Compound & Space group & System & Theory & Result & experimental value \\
\hline
cubic NaWO$_3$ & - & - & r²SCAN+rVV10 & magnetic moment per atom 0.00 μB per atom & - \\
Zn$_2$P$_2$S$_6$ & C2/m & - & r²SCAN+rVV10 & energy of exfoliation 16.6 meV/Å² & - \\
BaSiN2 & C2/c & - & r²SCAN+rVV10 & magnetic moment per atom 0.00 μB per atom & - \\
CaRhF$_7$ & P2$_1$ & - & r²SCAN & computed bandgap 0.32 eV & - \\
Ag$_2$TeS$_3$ & Cmc2$_1$ & - & r²SCAN with spin-orbit coupling & overall uniaxial spin fraction at the conduction band minimum in r²SCAN 91 %; valley splitting Δ$_v$ of the valence band edge at the r²SCAN level 0.000 meV & - \\
Nd2O3 & Pbcn & - & a learned potential, on a structure that the potential relaxed and DFT didn't & V$_{MLIP}$ (MLIP-relaxed geometry, not DFT-relaxed) 15.67 Å3/atom; MLFF formation energy E$_{form}$ of the MLFF-optimised structure without DFT re-optimisation -3.682 eV atom⁻¹; MLIP energy above competing phases (MLIP-relaxed structure, no DFT relaxation) 57 meV per atom & Nd2O3 (A-type hexagonal, P-3m1): formation enthalpy -1810 kJ/mol (298 K); Nd2O3 (P321): volume 15.35 Å³/atom (diffraction) \\
Ba2HgSn & Fm-3m & - & HSE & computed min. direct gap 0.43 eV & - \\
CrP2O6 & C2/m & - & r²SCAN+U & E$_f$ -2.29 eV atom⁻¹ & - \\
Fe$_3$Al$_{10}$ & P6$_3$/mmc & spin-unpolarized & r²SCAN & average volume per atom 13.9 Å3/atom & - \\
RbLiO & Pnma & - & HSE & computed bandgap 3.80 eV & - \\
Ru$_2$TiSi & Fm-3m & - & r²SCAN & B$_0$ 266 GPa & - \\
Ba$_3$(BO$_3$)$_2$ & Cmc2$_1$ & - & r²SCAN & E$_f$ -2.91 eV atom⁻¹ & - \\
cubic K$_2$Sn$_2$O$_3$ & - & - & GGA-PBE & E$_f$ -1.44 eV atom⁻¹ & - \\
CrTiO4 & Pmmm & - & r²SCAN+U & average volume per atom 10.0 Å3/atom & - \\
Li$_4$FeO$_5$ & P-1 & - & r²SCAN+U & average volume per atom 8.3 Å3/atom & - \\
Ca$_2$SbCl & I4$_1$/amd & - & r²SCAN+rVV10 & E$_f$ -1.79 eV atom⁻¹ & - \\